1. monoclinic YNbO₄ in P2/c, neutral missing Nb atom, 24-atom cell: PBEsol calculated widest DOS gap near the Fermi level EF 2.262 eV, calculated HOMO-LUMO energy gap ΔEHL 0.000 eV [experimental value: undoped YNbO4 (monoclinic fergusonite, C2/c): band gap = 4.56 eV (powder, 300 K, diffuse reflectance)]